Relaxed structures from a DFT study of W on Ta's site in LiTaO3 (R3c)

They can include metastable forms and reference structures, such as a clean host or a free molecule. Learned potentials proposed many of the starting structures, and made any amorphous part.

A periodic cell (Li38O114Ta37W, charge -2, atomic moments summing to 2.7 μB), relaxed in r2SCAN:
190
Lattice="7.706 10.3812 4.6005 12.8434 -1.483 -4.6005 -5.1374 11.8642 -4.6005" pbc="T T T"
Li 7.708 10.383 -9.159
O 8.332 8.891 -7.516
O 6.102 10.579 -7.516
O 8.677 11.668 -7.519
Li 5.173 8.905 -6.86
Li 7.703 13.317 -6.857
Li 10.246 8.918 -6.842
W 7.706 10.38 -6.267
Ta 10.27 5.93 -6.189
Ta 2.571 10.383 -6.187
Ta 10.278 14.825 -6.188
O 12.203 3.008 -5.231
O 9.27 4.597 -5.229
O 6.781 5.73 -5.231
O 11.926 5.717 -5.234
O 4.471 7.447 -5.225
O 9.639 7.438 -5.21
O 11.866 9.044 -5.223
O 1.558 9.058 -5.232
O 6.666 9.051 -5.157
O 9.38 10.142 -5.159
O -0.927 10.174 -5.231
O 4.191 10.179 -5.208
O 1.917 11.918 -5.231
O 7.075 11.944 -5.155
O 12.196 11.904 -5.232
O 4.143 13.506 -5.231
O 9.288 13.524 -5.21
O 6.784 14.649 -5.224
O 11.933 14.626 -5.231
O 9.636 16.366 -5.234
O 11.844 17.96 -5.229
Li 10.281 2.966 -4.568
Li 2.569 7.425 -4.559
Li 7.716 7.442 -4.58
Li 12.834 7.406 -4.558
Li 5.158 11.843 -4.578
Li 0 11.855 -4.567
Li 10.245 11.855 -4.581
Li 7.717 16.306 -4.559
Li 12.84 16.315 -4.566
Ta 10.261 -0.006 -3.887
Ta 7.705 4.453 -3.891
Ta 12.864 4.452 -3.899
Ta -0.009 8.876 -3.898
Ta 5.197 8.882 -3.922
Ta 10.257 8.955 -3.92
Ta 2.573 13.343 -3.891
Ta 7.663 13.3 -3.922
Ta 12.839 13.341 -3.891
Ta -2.567 13.358 -3.888
Ta 10.26 17.811 -3.898
Ta 15.424 17.785 -3.888
O 8.596 -0.2 -2.933
O 5.791 1.534 -2.929
O 10.92 1.54 -2.93
O 3.576 3.124 -2.925
O 8.703 3.127 -2.931
O 13.849 3.118 -2.929
O 6.057 4.246 -2.934
O 11.202 4.245 -2.938
O 3.217 5.968 -2.919
O 8.355 5.971 -2.923
O 13.498 5.976 -2.929
O 6.133 7.544 -2.893
O 0.993 7.566 -2.927
O 11.296 7.57 -2.918
O -1.656 8.692 -2.929
O 3.476 8.675 -2.921
O 8.637 8.674 -2.899
O 13.772 8.699 -2.918
O 0.645 10.42 -2.938
O 5.761 10.426 -2.897
O 10.948 10.436 -2.894
O 16.054 10.432 -2.927
O -1.557 12.018 -2.928
O 3.562 12.023 -2.922
O 8.719 12.04 -2.898
O 13.842 12.019 -2.932
O 0.925 13.143 -2.932
O 11.2 13.147 -2.923
O 16.326 13.145 -2.928
O 6.035 13.159 -2.895
O -1.903 14.899 -2.934
O 3.217 14.875 -2.934
O 8.344 14.896 -2.92
O 13.488 14.869 -2.931
O 16.424 16.441 -2.933
O 1.001 16.462 -2.928
O 6.128 16.474 -2.916
O 11.269 16.475 -2.935
O 3.487 17.584 -2.926
O 8.624 17.601 -2.927
O 13.755 17.581 -2.932
O 10.924 19.332 -2.93
Li 7.706 1.485 -2.27
Li 0.005 5.927 -2.267
Li 5.136 5.923 -2.258
Li 10.282 5.942 -2.282
Li 15.411 5.936 -2.266
Li 2.575 10.365 -2.283
Li 7.706 10.379 -2.314
Li 12.849 10.381 -2.257
Li 0.003 14.825 -2.27
Li 5.131 14.831 -2.257
Li 10.26 14.828 -2.281
Li 15.407 14.825 -2.271
Li 7.7 19.275 -2.266
Ta 0 2.962 -1.588
Ta 5.142 2.961 -1.587
Ta 10.284 2.967 -1.597
Ta 2.592 7.443 -1.61
Ta 7.703 7.417 -1.593
Ta 12.806 7.419 -1.609
Ta 17.983 7.415 -1.588
Ta -0.001 11.851 -1.597
Ta 5.142 11.862 -1.592
Ta 10.273 11.858 -1.592
Ta 15.412 11.868 -1.587
Ta 2.564 16.308 -1.587
Ta 7.72 16.276 -1.61
Ta 12.836 16.318 -1.597
Ta 5.136 20.761 -1.588
O 1.925 0.044 -0.631
O 4.158 1.633 -0.637
O 1.656 2.76 -0.634
O 6.795 2.766 -0.632
O 4.496 4.497 -0.63
O 9.628 4.498 -0.634
O 1.568 6.098 -0.633
O 6.711 6.081 -0.613
O 11.843 6.082 -0.618
O 4.22 7.207 -0.618
O 9.351 7.202 -0.616
O 14.484 7.205 -0.633
O 1.917 8.948 -0.62
O 7.059 8.944 -0.62
O 12.198 8.948 -0.619
O 17.33 8.951 -0.636
O 4.132 10.544 -0.615
O 9.275 10.538 -0.618
O 14.407 10.542 -0.628
O 19.549 10.54 -0.629
O 1.652 11.659 -0.633
O 6.786 11.66 -0.619
O 11.927 11.668 -0.614
O 17.055 11.68 -0.637
O 4.482 13.392 -0.614
O 9.637 13.395 -0.617
O 14.757 13.399 -0.633
O 1.568 14.976 -0.631
O 6.702 14.986 -0.617
O 11.841 14.983 -0.632
O 4.216 16.101 -0.629
O 9.36 16.112 -0.619
O 1.906 17.826 -0.639
O 7.067 17.838 -0.633
O 4.134 19.428 -0.633
O 1.647 20.554 -0.631
Li 7.711 4.446 0.032
Li 2.574 4.458 0.025
Li 5.135 8.899 0.027
Li 10.273 8.892 0.027
Li 15.4 8.895 0.025
Li 2.567 13.342 0.032
Li 7.712 13.345 0.028
Li 12.842 13.349 0.031
Li 5.145 17.782 0.026
Ta 5.142 5.93 0.712
Ta 10.273 5.928 0.71
Ta 2.567 10.381 0.71
Ta 7.705 10.379 0.709
Ta 12.84 10.384 0.713
Ta 5.135 14.824 0.712
Ta 10.277 14.829 0.71
O 3.495 5.737 1.673
O 5.787 7.464 1.671
O 10.918 7.464 1.667
O 3.573 9.057 1.67
O 8.702 9.054 1.675
O 13.833 9.056 1.674
O 6.058 10.18 1.673
O 11.19 10.178 1.673
O 8.356 11.907 1.673
O 6.139 13.499 1.674
O 8.626 14.62 1.668
O 5.79 16.349 1.673
Li 7.704 7.406 2.331
Li 5.132 11.865 2.332
Li 10.279 11.864 2.331

A periodic cell (Li38O114Ta37W, atomic moments summing to 0.9 μB), relaxed in r2SCAN with forces of up to 0.12 eV/Å left:
190
Lattice="7.706 10.3812 4.6005 12.8434 -1.483 -4.6005 -5.1374 11.8642 -4.6005" pbc="T T T"
Li 7.718 10.381 -9.178
O 8.322 8.919 -7.488
O 6.184 10.564 -7.49
O 8.632 11.665 -7.523
Li 5.157 8.895 -6.869
Li 10.266 8.89 -6.893
Li 7.711 13.351 -6.851
Ta 10.274 5.928 -6.186
Ta 2.57 10.377 -6.178
W 7.731 10.398 -6.21
Ta 10.279 14.83 -6.178
O 12.201 3.017 -5.225
O 9.272 4.611 -5.219
O 6.786 5.727 -5.224
O 11.92 5.731 -5.221
O 4.497 7.462 -5.223
O 9.629 7.475 -5.235
O 1.567 9.058 -5.223
O 6.686 9.1 -5.204
O 11.816 9.068 -5.227
O -0.92 10.175 -5.224
O 4.206 10.178 -5.213
O 9.286 10.193 -5.249
O 1.924 11.914 -5.226
O 7.055 11.916 -5.199
O 12.195 11.914 -5.225
O 4.134 13.508 -5.221
O 9.275 13.514 -5.219
O 6.782 14.627 -5.222
O 11.926 14.626 -5.221
O 9.635 16.368 -5.224
O 11.845 17.956 -5.218
Li 10.277 2.969 -4.565
Li 2.573 7.415 -4.564
Li 7.7 7.435 -4.591
Li 12.845 7.418 -4.572
Li -0.001 11.862 -4.567
Li 5.135 11.858 -4.553
Li 10.277 11.891 -4.555
Li 7.71 16.306 -4.562
Li 12.844 16.311 -4.562
Ta 10.28 0.01 -3.88
Ta 7.706 4.452 -3.88
Ta 12.848 4.451 -3.883
Ta -0.001 8.89 -3.886
Ta 5.156 8.902 -3.894
Ta 10.284 8.865 -3.865
Ta 2.568 13.345 -3.881
Ta 7.684 13.323 -3.898
Ta 12.844 13.347 -3.881
Ta -2.567 13.359 -3.886
Ta 10.28 17.789 -3.873
Ta 15.41 17.788 -3.879
O 8.64 -0.211 -2.918
O 5.781 1.531 -2.927
O 10.926 1.535 -2.92
O 3.571 3.125 -2.924
O 8.709 3.125 -2.923
O 13.848 3.13 -2.921
O 6.058 4.245 -2.924
O 11.197 4.242 -2.923
O 3.214 5.977 -2.924
O 8.354 5.981 -2.923
O 13.487 5.984 -2.921
O 1.001 7.575 -2.921
O 6.144 7.574 -2.926
O 11.27 7.564 -2.915
O -1.652 8.69 -2.929
O 3.491 8.692 -2.926
O 8.62 8.696 -2.934
O 13.755 8.689 -2.925
O 0.635 10.428 -2.923
O 5.767 10.428 -2.9
O 10.907 10.427 -2.943
O 16.055 10.428 -2.917
O -1.578 12.028 -2.918
O 3.564 12.027 -2.915
O 8.711 12.022 -2.929
O 13.847 12.022 -2.919
O 0.915 13.142 -2.925
O 6.046 13.145 -2.911
O 11.196 13.138 -2.925
O 16.333 13.141 -2.915
O -1.919 14.889 -2.923
O 3.211 14.879 -2.926
O 8.338 14.871 -2.926
O 13.49 14.874 -2.921
O 1.002 16.475 -2.923
O 6.136 16.475 -2.92
O 11.275 16.465 -2.919
O 16.414 16.464 -2.924
O 3.489 17.592 -2.921
O 8.629 17.591 -2.923
O 13.752 17.585 -2.927
O 10.926 19.325 -2.919
Li 7.706 1.48 -2.267
Li 0.003 5.932 -2.266
Li 5.138 5.934 -2.267
Li 10.273 5.921 -2.258
Li 15.414 5.931 -2.264
Li 2.566 10.376 -2.269
Li 7.699 10.382 -2.277
Li 12.837 10.378 -2.271
Li 0 14.832 -2.266
Li 5.133 14.83 -2.262
Li 10.264 14.822 -2.272
Li 15.411 14.826 -2.263
Li 7.706 19.276 -2.266
Ta 0.001 2.969 -1.584
Ta 5.139 2.968 -1.583
Ta 10.272 2.968 -1.578
Ta 2.579 7.426 -1.59
Ta 7.705 7.416 -1.583
Ta 12.861 7.409 -1.568
Ta 17.984 7.409 -1.577
Ta -0.003 11.867 -1.586
Ta 5.137 11.867 -1.578
Ta 10.27 11.862 -1.584
Ta 15.411 11.862 -1.58
Ta 2.567 16.31 -1.58
Ta 7.709 16.297 -1.589
Ta 12.843 16.311 -1.581
Ta 5.138 20.764 -1.58
O 1.924 0.051 -0.625
O 4.137 1.643 -0.624
O 1.649 2.765 -0.624
O 6.785 2.76 -0.624
O 4.496 4.5 -0.625
O 9.628 4.501 -0.624
O 1.567 6.101 -0.624
O 6.708 6.094 -0.623
O 11.846 6.091 -0.619
O 4.22 7.212 -0.622
O 9.357 7.209 -0.626
O 14.5 7.214 -0.616
O 1.925 8.948 -0.621
O 7.064 8.947 -0.625
O 12.199 8.944 -0.627
O 17.353 8.943 -0.608
O 4.129 10.548 -0.612
O 9.272 10.539 -0.623
O 14.414 10.539 -0.619
O 19.555 10.54 -0.616
O 11.924 11.65 -0.633
O 1.637 11.656 -0.617
O 6.783 11.661 -0.618
O 17.064 11.653 -0.614
O 4.487 13.399 -0.613
O 9.631 13.39 -0.626
O 14.771 13.394 -0.621
O 1.567 14.985 -0.622
O 6.702 14.989 -0.616
O 11.841 14.987 -0.622
O 4.215 16.106 -0.62
O 9.355 16.104 -0.624
O 1.92 17.838 -0.624
O 7.067 17.84 -0.626
O 4.135 19.444 -0.614
O 1.652 20.557 -0.617
Li 7.705 4.448 0.035
Li 2.57 4.457 0.032
Li 5.137 8.901 0.033
Li 10.275 8.897 0.034
Li 15.423 8.899 0.041
Li 2.567 13.343 0.038
Li 7.707 13.346 0.033
Li 12.843 13.342 0.03
Li 5.141 17.793 0.03
Ta 5.137 5.934 0.719
Ta 10.274 5.933 0.723
Ta 2.568 10.379 0.72
Ta 7.704 10.379 0.717
Ta 12.842 10.379 0.719
Ta 5.135 14.827 0.719
Ta 10.275 14.831 0.717
O 3.493 5.732 1.677
O 5.784 7.465 1.678
O 10.919 7.465 1.676
O 3.569 9.062 1.687
O 8.708 9.058 1.679
O 13.848 9.058 1.676
O 6.059 10.174 1.68
O 11.195 10.176 1.675
O 8.35 11.911 1.677
O 6.138 13.506 1.683
O 8.627 14.622 1.675
O 5.782 16.361 1.682
Li 7.706 7.413 2.337
Li 5.138 11.86 2.336
Li 10.274 11.863 2.33

A periodic cell (Li16O48Ta15W, charge +1), relaxed in HSE06 with forces of up to 0.34 eV/Å left:
80
Lattice="5.1374 -8.8982 0 -5.1374 -8.8982 0 -5.1374 -2.9661 -9.201" pbc="T T T"
Li -2.585 -16.316 -9.17
Li -5.123 -11.883 -9.168
Li -2.553 -7.4 -9.169
Ta -5.138 -14.831 -8.485
Ta -7.705 -10.389 -8.481
Ta -2.565 -10.38 -8.48
Ta -5.144 -5.932 -8.48
O -4.208 -19.539 -7.486
O -4.123 -16.128 -7.515
O -6.769 -15.057 -7.52
O -1.63 -15.039 -7.509
O -4.516 -13.299 -7.522
O -6.706 -11.686 -7.507
O -1.516 -11.673 -7.484
O -4.191 -10.606 -7.515
O -7.086 -8.857 -7.52
O -1.934 -8.859 -7.513
O -4.129 -7.225 -7.511
O -4.536 -4.377 -7.484
Li -5.128 -17.789 -6.89
Li -2.575 -13.355 -6.899
Li -5.136 -8.901 -6.867
Li -2.568 -4.465 -6.903
Ta -2.562 -16.321 -6.183
Ta -5.136 -11.865 -6.181
W 0.004 -11.868 -6.186
Ta -2.569 -7.423 -6.182
O -0.955 -13.108 -5.26
O -0.593 -10.409 -5.266
O -3.579 -3.171 -5.256
O -3.586 -17.622 -5.222
O -3.169 -14.771 -5.221
O -6.16 -13.161 -5.212
O -3.495 -12.093 -5.217
O -5.758 -10.334 -5.224
O -3.572 -8.721 -5.218
O -0.929 -7.657 -5.216
O -6.07 -7.633 -5.217
O -3.183 -5.874 -5.226
Li -5.132 -14.831 -4.608
Li -2.589 -10.375 -4.557
Li 2.577 -10.361 -4.565
Li -5.128 -5.948 -4.572
Ta -2.611 -13.349 -3.86
Ta -5.138 -8.899 -3.878
Ta 0.019 -8.862 -3.858
Ta -2.547 -4.488 -3.86
O -1.635 -18.017 -2.92
O -1.554 -14.639 -2.936
O -4.213 -13.56 -2.9
O 0.937 -13.563 -2.932
O -1.936 -11.82 -2.935
O -4.124 -10.204 -2.917
O 1.007 -10.203 -2.93
O -1.625 -9.129 -2.942
O -4.508 -7.367 -2.923
O 0.643 -7.363 -2.903
O -1.561 -5.768 -2.896
O -1.952 -2.922 -2.942
Li -2.541 -16.315 -2.277
Li 0.002 -11.865 -2.277
Li -2.581 -7.438 -2.279
Li -0.011 -2.945 -2.28
Ta 0.003 -14.83 -1.584
Ta -2.563 -10.388 -1.581
Ta 2.567 -10.389 -1.583
Ta 0.001 -5.936 -1.538
O -1.008 -16.133 -0.618
O -0.623 -13.3 -0.627
O -3.576 -11.678 -0.605
O 1.564 -11.69 -0.622
O -0.931 -10.598 -0.621
O 1.957 -8.855 -0.61
O -3.185 -8.85 -0.623
O -0.998 -7.247 -0.597
O -3.509 -6.158 -0.604
O 1.64 -6.14 -0.597
O -0.632 -4.404 -0.601
O -0.933 -1.705 -0.616
Li 0.001 -17.789 -0.003

A periodic cell (Li16O48Ta15W, net moment 1 μB), relaxed in HSE06 with forces of up to 0.28 eV/Å left:
80
Lattice="5.1374 -8.8982 0 -5.1374 -8.8982 0 -5.1374 -2.9661 -9.201" pbc="T T T"
Li -2.561 -16.318 -9.169
Li -10.259 -11.872 -9.193
Li -5.126 -11.869 -9.18
Li -2.558 -7.405 -9.18
Ta -5.135 -14.839 -8.479
Ta -7.697 -10.379 -8.495
Ta -2.559 -10.379 -8.481
Ta -5.133 -5.951 -8.494
O -4.193 -19.501 -7.515
O -4.134 -16.141 -7.514
O -6.772 -15.052 -7.525
O -1.644 -15.053 -7.525
O -4.506 -13.306 -7.517
O -6.702 -11.687 -7.51
O -1.513 -11.671 -7.483
O -4.184 -10.61 -7.514
O -7.074 -8.852 -7.513
O -1.93 -8.859 -7.513
O -4.125 -7.251 -7.517
O -4.544 -4.435 -7.485
Li -2.547 -13.358 -6.883
Li -5.136 -8.908 -6.875
Li 0.01 -8.9 -6.862
Li -2.577 -4.462 -6.907
Ta -2.558 -16.317 -6.187
Ta -5.139 -11.87 -6.178
W 0.032 -11.853 -6.206
Ta -2.568 -7.422 -6.185
O -3.57 -17.615 -5.213
O -3.191 -14.786 -5.222
O -6.161 -13.167 -5.216
O -1.018 -13.126 -5.187
O -3.518 -12.082 -5.203
O -5.762 -10.333 -5.227
O -0.631 -10.333 -5.201
O -3.57 -8.722 -5.214
O -6.064 -7.628 -5.214
O -0.939 -7.625 -5.214
O -3.195 -5.876 -5.229
O -3.565 -3.179 -5.244
Li -5.114 -14.833 -4.586
Li -0.004 -14.809 -4.6
Li -2.57 -10.391 -4.558
Li 2.578 -10.36 -4.564
Ta -2.549 -13.357 -3.9
Ta -5.136 -8.9 -3.879
Ta -0.014 -8.925 -3.904
Ta -2.552 -4.487 -3.863
O -1.633 -18.017 -2.92
O -1.555 -14.663 -2.914
O -4.203 -13.577 -2.914
O 0.934 -13.566 -2.929
O -1.957 -11.827 -2.894
O -4.134 -10.204 -2.913
O 1.012 -10.208 -2.917
O -1.643 -9.12 -2.909
O -4.5 -7.374 -2.915
O 0.616 -7.384 -2.913
O -1.575 -5.767 -2.904
O -1.949 -2.925 -2.941
Li -5.129 -11.871 -2.296
Li -0.005 -11.87 -2.287
Li -2.567 -7.437 -2.266
Li 2.568 -7.43 -2.295
Ta -0.001 -14.836 -1.582
Ta -2.559 -10.387 -1.583
Ta 2.571 -10.393 -1.585
Ta 0.029 -5.944 -1.589
O -0.994 -16.145 -0.609
O -0.622 -13.305 -0.623
O -3.574 -11.68 -0.599
O 1.567 -11.693 -0.618
O -0.927 -10.597 -0.61
O -3.194 -8.85 -0.617
O 1.963 -8.864 -0.605
O -0.993 -7.242 -0.61
O 1.651 -6.156 -0.603
O -3.501 -6.146 -0.615
O -0.629 -4.425 -0.618
O -0.932 -1.711 -0.621

A periodic cell (Li16O48Ta15W, charge -1, net moment 2 μB), relaxed in HSE06 with forces of up to 0.14 eV/Å left:
80
Lattice="5.1374 -8.8982 0 -5.1374 -8.8982 0 -5.1374 -2.9661 -9.201" pbc="T T T"
Li -5.131 -11.853 -9.195
Li -7.68 -7.414 -9.179
Li -2.571 -7.421 -9.183
Li -5.128 -2.977 -9.183
Ta -5.139 -14.834 -8.475
Ta -7.698 -10.385 -8.494
Ta -2.571 -10.376 -8.484
Ta -5.125 -5.951 -8.497
O -4.195 -19.512 -7.532
O -4.143 -16.142 -7.507
O -1.643 -15.059 -7.525
O -6.775 -15.037 -7.518
O -4.498 -13.304 -7.517
O -6.699 -11.688 -7.512
O -1.569 -11.66 -7.496
O -4.207 -10.594 -7.52
O -7.078 -8.855 -7.512
O -1.923 -8.846 -7.52
O -4.125 -7.275 -7.519
O -4.499 -4.476 -7.52
Li -2.537 -13.35 -6.892
Li -5.14 -8.904 -6.888
Li 0 -8.927 -6.855
Li -2.583 -4.445 -6.86
Ta -2.561 -16.316 -6.185
Ta -5.135 -11.866 -6.179
W 0.024 -11.882 -6.246
Ta -2.574 -7.42 -6.184
O -3.561 -17.608 -5.205
O -3.201 -14.781 -5.222
O -6.128 -13.175 -5.217
O -1.028 -13.149 -5.186
O -3.51 -12.065 -5.207
O -5.766 -10.331 -5.221
O -3.566 -8.729 -5.209
O -6.063 -7.622 -5.214
O -0.938 -7.609 -5.211
O -3.199 -5.893 -5.222
O -3.475 -3.184 -5.194
O -0.621 -10.301 -5.135
Li 0.009 -14.808 -4.604
Li -2.545 -10.391 -4.577
Li 2.553 -10.371 -4.574
Li 0.007 -5.937 -4.56
Ta -2.538 -13.35 -3.904
Ta -5.138 -8.9 -3.879
Ta -0.037 -8.946 -3.918
Ta -2.589 -4.415 -3.904
O -1.631 -18.004 -2.914
O -1.561 -14.66 -2.905
O -4.199 -13.555 -2.921
O 0.929 -13.563 -2.917
O -1.949 -11.816 -2.899
O -4.143 -10.205 -2.907
O 1.017 -10.191 -2.885
O -1.655 -9.098 -2.884
O -4.501 -7.371 -2.916
O 0.628 -7.36 -2.917
O -1.569 -5.745 -2.926
O -1.923 -2.915 -2.906
Li -0.001 -11.859 -2.299
Li -2.556 -7.401 -2.286
Li 2.54 -7.421 -2.294
Li 0.007 -2.977 -2.286
Ta 0 -14.833 -1.581
Ta -2.559 -10.383 -1.585
Ta 2.567 -10.391 -1.582
Ta 0.009 -5.944 -1.626
O -0.994 -16.139 -0.61
O -0.625 -13.3 -0.619
O -3.569 -11.699 -0.617
O 1.568 -11.692 -0.605
O -0.931 -10.592 -0.606
O -3.205 -8.857 -0.613
O 1.956 -8.855 -0.605
O -1.01 -7.243 -0.619
O -3.502 -6.141 -0.611
O 1.636 -6.149 -0.616
O -0.635 -4.42 -0.629
O -0.929 -1.702 -0.614

A periodic cell (Li16O48Ta15W, charge -2, net moment 3 μB), relaxed in HSE06 with forces of up to 0.11 eV/Å left:
80
Lattice="5.1374 -8.8982 0 -5.1374 -8.8982 0 -5.1374 -2.9661 -9.201" pbc="T T T"
Li 0.004 -11.863 -9.155
Li -7.673 -7.416 -9.187
Li -2.578 -7.437 -9.195
Ta -5.14 -14.831 -8.47
Ta -7.693 -10.377 -8.496
Ta -2.586 -10.378 -8.488
Ta -5.127 -5.949 -8.5
O -4.157 -19.464 -7.539
O -4.144 -16.146 -7.509
O -1.647 -15.052 -7.517
O -6.774 -15.031 -7.513
O -4.489 -13.305 -7.516
O -6.692 -11.695 -7.512
O -1.621 -11.669 -7.532
O -4.231 -10.586 -7.517
O -7.056 -8.836 -7.518
O -1.928 -8.844 -7.52
O -4.122 -7.274 -7.517
O -4.51 -4.469 -7.529
Li -2.52 -13.339 -6.869
Li -5.139 -8.899 -6.902
Li -0.004 -8.939 -6.865
Li -2.604 -4.418 -6.844
W 0.004 -11.866 -6.275
Ta -2.56 -16.316 -6.185
Ta -5.135 -11.867 -6.18
Ta -2.573 -7.419 -6.182
O -3.555 -17.619 -5.211
O -3.223 -14.799 -5.218
O -6.112 -13.188 -5.213
O -3.513 -12.063 -5.206
O -5.772 -10.332 -5.214
O -3.566 -8.733 -5.207
O -6.061 -7.62 -5.208
O -0.933 -7.606 -5.213
O -3.2 -5.902 -5.219
O -3.433 -3.203 -5.153
O -1.05 -13.204 -5.142
O -0.631 -10.287 -5.144
Li 0.016 -14.795 -4.593
Li -2.539 -10.404 -4.588
Li 2.54 -10.388 -4.6
Li 0 -5.929 -4.538
Ta -2.507 -13.366 -3.922
Ta -5.14 -8.899 -3.876
Ta -0.036 -8.944 -3.925
Ta -2.591 -4.388 -3.916
O -1.631 -17.999 -2.91
O -1.569 -14.682 -2.875
O -4.216 -13.557 -2.925
O 0.932 -13.572 -2.902
O -1.952 -11.814 -2.897
O -4.145 -10.206 -2.905
O 1.021 -10.204 -2.896
O -1.653 -9.098 -2.881
O -4.495 -7.376 -2.914
O 0.642 -7.368 -2.921
O -1.56 -5.769 -2.931
O -1.905 -2.916 -2.88
Li -0.001 -11.866 -2.327
Li -2.54 -7.387 -2.285
Li 2.532 -7.411 -2.276
Li 0.017 -2.992 -2.288
Ta 0.005 -5.931 -1.655
Ta 0 -14.835 -1.579
Ta -2.558 -10.382 -1.586
Ta 2.566 -10.388 -1.582
O -0.986 -16.143 -0.606
O -0.624 -13.3 -0.611
O -3.569 -11.701 -0.616
O 1.567 -11.691 -0.603
O -0.927 -10.595 -0.604
O -3.205 -8.862 -0.611
O 1.935 -8.848 -0.624
O -1 -7.246 -0.63
O -3.489 -6.135 -0.621
O 1.64 -6.143 -0.628
O -0.639 -4.413 -0.628
O -0.935 -1.689 -0.607
Li -0.006 -8.873 -0.001

A periodic cell (Li16O48Ta15W, charge -3), relaxed in HSE06 with forces of up to 0.11 eV/Å left:
80
Lattice="5.1374 -8.8982 0 -5.1374 -8.8982 0 -5.1374 -2.9661 -9.201" pbc="T T T"
Li -7.663 -7.413 -9.187
Li 0.009 -11.884 -9.14
Ta -5.144 -14.834 -8.486
Ta -7.698 -10.412 -8.526
Ta -2.589 -10.379 -8.512
Ta -5.116 -5.948 -8.54
O -4.189 -19.54 -7.525
O -4.166 -16.148 -7.512
O -1.673 -15.054 -7.533
O -6.783 -15.021 -7.521
O -4.49 -13.309 -7.517
O -6.702 -11.71 -7.508
O -1.591 -11.599 -7.462
O -4.235 -10.595 -7.526
O -7.1 -8.863 -7.491
O -1.907 -8.84 -7.513
O -4.118 -7.294 -7.519
O -4.607 -4.488 -7.486
Li -5.148 -8.901 -6.956
Li -2.507 -13.342 -6.917
Li 0.014 -8.974 -6.851
Li -2.652 -4.423 -6.875
W 0.008 -11.873 -6.276
Ta -2.539 -16.308 -6.228
Ta -5.134 -11.867 -6.194
Ta -2.58 -7.436 -6.216
O -3.557 -17.588 -5.197
O -3.212 -14.782 -5.227
O -6.109 -13.188 -5.213
O -3.512 -12.052 -5.217
O -5.78 -10.337 -5.217
O -3.559 -8.748 -5.211
O -6.05 -7.61 -5.214
O -0.934 -7.596 -5.225
O -3.203 -5.911 -5.222
O -3.441 -3.213 -5.207
O -1.021 -13.104 -5.148
O -0.547 -10.326 -5.112
Li -2.498 -10.41 -4.603
Li 2.509 -10.369 -4.617
Li -5.119 -5.891 -4.643
Li 0.003 -5.939 -4.537
Ta -0.035 -8.914 -3.96
Ta -2.533 -13.381 -3.944
Ta -5.14 -8.9 -3.891
Ta -2.592 -4.405 -3.948
O -1.627 -17.991 -2.913
O -1.565 -14.678 -2.906
O 0.922 -13.565 -2.925
O -4.227 -13.537 -2.922
O -1.985 -11.827 -2.881
O -4.16 -10.201 -2.906
O 1.029 -10.19 -2.883
O -1.667 -9.093 -2.905
O -4.49 -7.373 -2.918
O 0.646 -7.366 -2.881
O -1.563 -5.777 -2.938
O -1.915 -2.922 -2.893
Li -0.012 -11.852 -2.377
Li -2.525 -7.403 -2.298
Li 2.518 -7.414 -2.3
Li 0.007 -2.991 -2.273
Ta 0.002 -5.92 -1.667
Ta 0.005 -14.835 -1.596
Ta -2.539 -10.378 -1.626
Ta 2.558 -10.406 -1.61
O -0.986 -16.144 -0.612
O -0.634 -13.306 -0.622
O -3.561 -11.672 -0.587
O 1.564 -11.704 -0.605
O -0.916 -10.592 -0.614
O -3.213 -8.86 -0.612
O 1.957 -8.867 -0.591
O -1.007 -7.24 -0.614
O -3.508 -6.132 -0.612
O 1.649 -6.129 -0.627
O -0.661 -4.424 -0.627
O -0.931 -1.687 -0.627
Li 0.009 -8.87 -0.043
Li 2.545 -4.457 -0.015

A periodic cell (Li16O48Ta15W, charge -3, net moment 2 μB), relaxed in HSE06 with forces of up to 0.13 eV/Å left:
80
Lattice="5.1374 -8.8982 0 -5.1374 -8.8982 0 -5.1374 -2.9661 -9.201" pbc="T T T"
Li 0.006 -11.852 -9.159
Ta -5.127 -14.859 -8.519
Ta -7.699 -10.375 -8.508
Ta -2.572 -10.404 -8.528
Ta -5.125 -5.94 -8.513
O -4.164 -19.46 -7.549
O -4.139 -16.162 -7.516
O -6.788 -15.031 -7.511
O -1.647 -15.047 -7.526
O -4.531 -13.321 -7.482
O -6.711 -11.69 -7.516
O -1.627 -11.697 -7.548
O -4.238 -10.582 -7.517
O -1.961 -8.867 -7.487
O -7.049 -8.84 -7.52
O -4.138 -7.268 -7.522
O -4.505 -4.469 -7.536
Li -2.542 -13.349 -6.907
Li -0.018 -8.952 -6.887
Li -5.123 -8.906 -6.924
Li -2.601 -4.414 -6.843
W -0.002 -11.864 -6.283
Ta -2.565 -16.319 -6.2
Ta -5.11 -11.865 -6.221
Ta -2.546 -7.401 -6.225
O -3.551 -17.624 -5.217
O -3.225 -14.8 -5.224
O -6.111 -13.162 -5.181
O -3.495 -12.059 -5.214
O -5.783 -10.336 -5.208
O -0.636 -10.282 -5.154
O -3.566 -8.702 -5.182
O -6.07 -7.612 -5.214
O -0.921 -7.596 -5.216
O -3.214 -5.895 -5.212
O -3.434 -3.191 -5.166
O -1.038 -13.212 -5.147
Li -2.543 -10.395 -4.622
Li 2.54 -10.392 -4.612
Li -5.112 -5.911 -4.598
Li -0.01 -5.915 -4.557
Ta -2.581 -4.409 -3.958
Ta -2.506 -13.365 -3.937
Ta -5.126 -8.925 -3.923
Ta -0.037 -8.939 -3.937
O -1.643 -18.001 -2.913
O -1.588 -14.678 -2.879
O -4.213 -13.552 -2.93
O 0.917 -13.566 -2.904
O -1.943 -11.813 -2.905
O -4.14 -10.22 -2.912
O 1.007 -10.203 -2.907
O -1.651 -9.092 -2.885
O -4.536 -7.392 -2.883
O 0.648 -7.373 -2.926
O -1.557 -5.782 -2.936
O -1.945 -2.943 -2.848
Li 0.009 -11.871 -2.345
Li -2.553 -7.391 -2.309
Li 2.536 -7.418 -2.288
Li -0.003 -2.999 -2.308
Ta 0.004 -5.931 -1.662
Ta 0.022 -14.831 -1.621
Ta -2.562 -10.386 -1.602
Ta 2.592 -10.371 -1.626
O -0.993 -16.118 -0.576
O -0.639 -13.304 -0.602
O -3.562 -11.706 -0.621
O 1.567 -11.656 -0.571
O -0.937 -10.588 -0.612
O -3.207 -8.864 -0.616
O 1.912 -8.842 -0.624
O -0.995 -7.249 -0.633
O -3.478 -6.131 -0.627
O 1.629 -6.133 -0.63
O -0.642 -4.416 -0.633
O -0.921 -1.687 -0.618
Li 0.001 -8.879 -0.007
Li 2.564 -4.48 0
Li -2.534 -4.43 -0.012
